DFT results

formula; space group; case; method; remark; result; observed
trigonal Sc2O2Se; P-3m1, no. 164; -2% uniaxial strain along [0001]; HSE06; -; "computed minimum vertical band gap 3.056 eV; E(ε) − E(0) 3.719 meV/atom; σ_uniaxial (tensile > 0) -4.028 GPa"; -
HfV2WO10; P4; -; mBEEF; -; computed minimum vertical band gap 1.490 eV; -
orthorhombic scandium dioxide; Immm, no. 71; -; PBEsol; -; computed minimum vertical band gap 3.293 eV; -
trigonal AcScSeO6; P312, no. 149; on the lattice of AcScTeO6; mTASK; -; computed minimum vertical band gap 3.727 eV; -
rhombohedral InGaAl2N4; R-3m, no. 166; -3% uniaxial strain along [0001], other dimensions held; TASK; -; computed minimum vertical band gap 4.225 eV; -
cubic Ba2InSbO6; Fm-3m, no. 225; -; HISS+SOC; -; computed minimum vertical band gap 4.051 eV; -
WMoSe4; Cm; at 2 GPa; rVV10; -; computed minimum vertical band gap 1.206 eV; WMoSe4 (alloy, P63/mmc) at ambient pressure: smallest direct gap = 1.56 eV (optical absorption at room temperature)
ullmannite-type IrBiSe; -; -; DD-PBE0+SOC; -; computed minimum vertical band gap 1.036 eV; -
hexagonal NaBrF2; P63/mmc, no. 194; at 16 GPa; DD-RSH-CAM; -; computed minimum vertical band gap 4.492 eV; -
tetragonal Sr3CaBr8; I4/mmm, no. 139; +3% uniaxial strain along [001], other dimensions held; HSE06; -; "computed minimum vertical band gap 5.117 eV; E(ε) − E(0) 5.607 meV/atom; σ_uniaxial (tensile > 0) 1.759 GPa"; -
pyrite-type SiN2; -; +2% uniaxial strain along [111]; M05; -; computed minimum vertical band gap 7.746 eV; -
tetragonal hafnium orthosilicate; I41/a, no. 88; on the lattice of HfGeO4; HSEsol+SOC; -; computed minimum vertical band gap 6.446 eV; -
orthorhombic CdZn3Se4; Pmm2, no. 25; -; sX-LDA; -; computed minimum vertical band gap 1.891 eV; CdZn3Se4 (alloy, F-43m): band gap = 2.46 eV (film, 15 K, photoluminescence)
AlClBr2; P1; -; DD-RSH-CAM+SOC; -; computed minimum vertical band gap 6.668 eV; -
monoclinic RuAsSe; P21/c, no. 14; -; PBEsol; -; computed minimum vertical band gap 0.977 eV; -
monoclinic Ga2AsSb; Cm, no. 8; -3% uniaxial strain along [100]; r²SCAN; -; computed minimum vertical band gap 0.462 eV; unstrained GaAs0.5Sb0.5 (alloy, F-43m): band gap = 0.81 eV
ScOBr; Imma; -; DD-r²SCANH; -; computed minimum vertical band gap 6.227 eV; -
SiGeO4; P1; -0.5% biaxial strain in the (100) plane; r²SCANh; -; computed minimum vertical band gap 6.187 eV; -
orthorhombic silicon disulfide; -; -1% uniaxial strain along [100]; HSE06+D3; -; "computed minimum vertical band gap 4.511 eV; E(ε) − E(0) 0.083 meV/atom; σ_uniaxial (tensile > 0) -0.071 GPa"; -
cubic CaHfIrAl; F-43m, no. 216; -; HSE06; -; "computed minimum vertical band gap 2.317 eV; directional harmonic mean hole mass ⟨1/mh*⟩⁻¹ 0.586 m_e"; -
trigonal GaAl3As3Sb; P3m1, no. 156; -2.4% biaxial strain in the (0001) plane; vdW-DF3-opt1; doubtful: the gap is so narrow that the bands may be crossed or inverted; computed minimum vertical band gap 0.144 eV; -
trigonal CdPbSnSe3; P3m1, no. 156; -; PBEsol; doubtful: the gap is so narrow that the bands may be crossed or inverted; computed minimum vertical band gap 0.166 eV; -
rhombohedral NiCrF6; R-3, no. 148; -; PBEsol0; -; "computed minimum vertical band gap 3.471 eV; largest on-site spin moment 1.891 μ_B"; -
Sc2InAl2N5; R3m; -; GW (G0W0 from r²SCAN); -; computed minimum vertical band gap 2.931 eV; -
tetragonal ruthenium(VIII) oxide; I-42m, no. 121; at 6 GPa; r²SCAN; -; computed minimum vertical band gap 2.575 eV; -
tetragonal LiYSe2; I41/amd, no. 141; on the lattice of LiYS2; HSE06; -; computed minimum vertical band gap 2.115 eV; -
orthorhombic RbKBr2F2; Cmcm, no. 63; -; PBEsol; -; computed minimum vertical band gap 2.249 eV; -
BCT-zinc(II) oxide; -; -; HSE06; -; computed minimum vertical band gap 2.534 eV; ZnO (P63mc): band gap = 3.2 eV (bulk)
hexagonal ScTeH; P-6m2, no. 187; -; HSE06; -; "computed minimum vertical band gap 1.193 eV; directional harmonic mean hole mass ⟨1/mh*⟩⁻¹ 0.137 m_e; GH 59.57 GPa; E_Hill 144.1 GPa; elastic stiffness constant C11 151.0 GPa; elastic stiffness constant C12 48.46 GPa"; -
tetragonal Cd4SSeTe2; I-42m, no. 121; -; WC; -; computed minimum vertical band gap 0.350 eV; -
ilmenite CdSnO3; R-3; +0.75% uniaxial strain along [11-20]; GW (G0W0 from PBE); -; computed minimum vertical band gap 2.377 eV; unstrained CdSnO3 (ilmenite, R-3): band gap = 3.07 eV
trigonal Sc3InGa2N6; P3m1, no. 156; on the lattice of Sc3InAl2N6; HISS; -; computed minimum vertical band gap 2.640 eV; -